When Mg3Au2Hg in No. 123 is calculated with r2SCAN, the smallest principal value of the phonon-limited resistivity tensor at 300 K is 6.96 uOhm cm.
We ran r2SCAN on wurtzite-kesterite Cu2ZnSnS4 and found that its formation energy per atom is -0.6 eV atom⁻¹. As measured, Cu2ZnSnS4 (I-4) has a formation enthalpy of -468 kJ/mol (at 298 K, by reaction calorimetry from simple sulphides).
We ran PBEsol on Zr3O in R-3c and found that its G is 62 GPa and its modulus of elasticity in tension is 163 GPa.
We ran r2SCAN on SrCa2Lu6O12 in No. 174 and found that its incompressibility is 134 GPa.